Simulation summary

Compound & Symmetry & Case & Theory & Remark & Result & measured \\
\hline
Suzuki-type Li6MgBr8 & Fm-3m & (210) surface & r2SCAN & - & surface energy per unit area 0.2 J/m² & - \\
monoclinic Ba$_3$MgTe$_2$S$_3$ & P2$_1$ & - & perturbation theory (r2SCAN) & - & ion-clamped dielectric constant passed to AMSET 5.7 & - \\
orthorhombic Cu$_2$O$_3$ & Fdd2 & - & HSE06 & - & calculated E$_{gap}$ 1.5 eV & - \\
NaMoIO6 & P21212 & - & DD-r2SCANH with spin-orbit coupling & - & DD-r²SCANH direct–fundamental gap difference E$_g$,dir − E$_g$ 0.03 eV & - \\
orthorhombic In$_4$Se$_3$ & Pnnm & - & HSE06 & - & calculated minimum direct band gap 0.69 eV; bandgap calculated with spin–orbit coupling (SOC) 0.68 eV & band gap = 0.62 eV (optical measurement), band gap = 0.65 eV (approximate) \\
cubic LiHf$_3$N$_4$ & Pm$\bar{3}$m & - & r2SCAN & - & 633 nm reflectivity contrast between light polarizations 0 points; mean interband contribution to Im ε between 800 and 2500 nm 0.0; average C$_{abs}$/V of a small sphere in water (λ = 700–1350 nm) 34.8 μm² per μm³; average C$_{abs}$/V of a small sphere in water (λ = 400–700 nm) 6.0 μm² per μm³ & - \\
beta-Lu$_2$Si$_2$O$_7$ & - & temperature: 300, mass of: Lu, mass: 26.0 & Boltzmann equation in the hybrid HSE06, with Lu's mass set to 26 & - & average κ$_L$ at room temperature (HSE06 BTE, one element's mass modified) 13.14 W/m-K; lattice thermal conductivity along the most conductive direction at room temperature from the Boltzmann transport equation (HSE06, atomic mass of one element changed) 14.52 W/m-K; HSE06 Boltzmann-transport lattice thermal conductivity κ$_l$ along the poorest-conducting direction at room temperature after mass substitution on one element 11.35 W/m-K; κ$_L$,max/κ$_L$,min at room temperature (HSE06 phonon BTE, mass of one element altered) 1.28; directionally averaged lattice thermal conductivity of the isotopically pure crystal at room temperature from the Boltzmann transport equation using HSE06, with an altered atomic mass for one element 13.17 W/m-K; mean relative phonon linewidth at room temperature (BTE, HSE06, one element's mass changed) 1.43 % & - \\
cubic RuCu$_7$H$_6$ & Fm$\bar{3}$m & - & r2SCAN & - & crystallographic density D$_x$ 8.23 g cm⁻³; ΔE vs. competing phases 150 meV atom⁻¹; E$_{coh}$ 3.25 eV per atom; DOS at the Fermi level 0.19 per eV per atom & - \\
Zn$_2$SiO$_4$-III & - & (100) facet & r2SCAN & - & surface energy per unit area 1.0 J/m² & - \\
tetragonal Cu$_3$InS$_4$ & I$\bar{4}$2m & - & r2SCAN+rVV10 & - & bulk elastic modulus 86 GPa & - \\
tetragonal Tb$_5$BS$_4$ & I4/m & - & r2SCAN+rVV10 & - & maximum Drude plasma frequency 4.59 eV; plasma frequency anisotropy ω$_p$,max/ω$_p$,mid 1.2 & - \\
tetragonal Ag$_4$Al & I4/m & - & r2SCAN & - & rigidity modulus 23 GPa; Young's modulus 65 GPa & - \\
orthorhombic Ca$_2$GaAlO$_5$ & Ima2 & - & r2SCAN & without LO-TO splitting & highest phonon wavenumber at q = 0 (without LO–TO splitting) 816 cm-1 & - \\
NiMnCr2O6 & R3 & - & r2SCAN+U & - & volume 10 Å³ per atom & - \\
monoclinic NaZnAlS$_3$ & Cc & - & r2SCAN & without LO-TO splitting & highest phonon wavenumber at q = 0 (without LO–TO splitting) 470 cm-1 & - \\
cubic Nb$_3$Sb$_2$Te$_5$ & I$\bar{4}$3m & temperature: 600, bands: hse06, carriers: holes, doping: 19 & AMSET without the carriers' screening of phonons (r2SCAN's bands fitted to HSE06's, with spin-orbit coupling) & - & p-type carrier mobility at 600 K computed with AMSET 54 cm²/(V s); μ$_h$ (AMSET, 600 K, second-best axis) 54 cm²/(V s); POP share of the total hole scattering rate at 600 K (pure crystal) 87 %; hole POP scattering rate at 600 K (undoped crystal) 19.0 per ps; AMSET-calculated mobility at 600 K for a hole concentration of 10¹⁹ cm⁻³ 42 cm²/(V s); AMSET electrical conductivity at 600 K for a hole concentration of 10¹⁹ cm⁻³ 67 S/cm & - \\
TiTc2Si & Fm-3m & - & r2SCAN & - & rigidity modulus 93 GPa; Young's modulus 248 GPa & - \\
trigonal Pr$_3$Ge$_2$Br & P$\bar{3}$m1 & - & r2SCAN+rVV10 & 4f moments left out & total magnetic moment per atom 0.0 μB per atom & - \\
trigonal Li$_3$Mn$_3$Sn$_2$ & P$\bar{3}$m1 & - & r2SCAN & - & total magnetic moment per atom 0.0 μB per atom & - \\
orthorhombic NaAlSbAs$_3$ & Pnma & - & HSE06 & - & calculated minimum direct band gap 0.57 eV & - \\
rhombohedral Y$_6$MgC$_3$S$_4$ & R$\bar{3}$m & - & HSE06 & - & total magnetic moment per atom 0.0 μB per atom & - \\
rhombohedral RaTiO$_3$ & R3m & - & r2SCAN & - & crystallographic density D$_x$ 7.68 g cm⁻³; ΔE vs. competing phases -15 meV atom⁻¹; E$_{coh}$ 6.21 eV per atom & - \\
cubic IrSbTe & P2$_1$3 & temperature: 900, bands: hse06, carriers: holes, doping: 19 & strained cells' levels (r2SCAN, without spin-orbit coupling) & - & deformation potential constant for holes 1.5 eV & - \\
CaRhSn2 & Cmcm & - & r2SCAN & - & rigidity modulus 39 GPa; Young's modulus 99 GPa & - \\
Na2Ba2O & P63/mmc & (10-10) surface & r2SCAN & - & surface energy per unit area 0.2 J/m² & - \\
tetragonal Rb$_4$Hf$_4$Ge$_3$O$_{16}$ & P$\bar{4}$ & - & r2SCANh & - & calculated E$_{gap}$ 4.8 eV & - \\
orthorhombic CsKAl$_2$O$_4$ & Pbca & - & r2SCAN+rVV10 & - & formation energy per atom -2.8 eV per atom & - \\
tetragonal Zr$_2$Rh & I4/mmm & - & PBEsol & - & total magnetic moment per atom 0.0 μB per atom & - \\
monoclinic Bi$_2$O$_4$F & C2/c & - & r2SCAN+rVV10 & - & lowest principal plasma energy 1.81 eV; principal plasma energy ratio ħω_p,mid/ħω_p,max 0.66; integrated solar absorptance A$_{sol}$ of an optically flat surface 72 %; luminous transmittance in daylight (200 nm film) 9 %; quasi-static Q$_{LSPR}$ (−ε$_1$/ε$_2$) at 555 nm 0.00; 555 nm reflectivity 17 % & - \\
rhombohedral InMo$_2$Se$_4$ & R$\bar{3}$m & spin-orbit: if heavy & r2SCAN & - & ω$_{log}$ (r2SCAN, with any SOC correction) 10.5 meV; clean-limit London penetration depth (r2SCAN, with any spin-orbit correction) 70 nm; clean-limit coherence length (r2SCAN, with any SOC correction) 76 nm; superconducting gap variation across the Fermi surface (r2SCAN, SOC-corrected where applicable) 52 %; r2SCAN λ⟨ω²⟩ with spin-orbit correction where applied 180 meV²; μ₀H_c(0 K) 47 mT & - \\
trigonal TmMgAgAs$_2$ & P3m1 & carriers: holes & a thermal average over PBEsol's bands (fitted to HSE06's) & - & conductivity effective mass of holes from the HSE06 band structure 0.354 mₑ & - \\
triclinic Ca$_4$HfTi$_3$Si$_4$O$_{20}$ & P$\bar{1}$ & - & PBE0 & - & bandgap calculated with spin–orbit coupling (SOC) 5.70 eV; crystallographic density D$_x$ 4.02 g cm⁻³; ΔE vs. competing phases 3 meV atom⁻¹ & - \\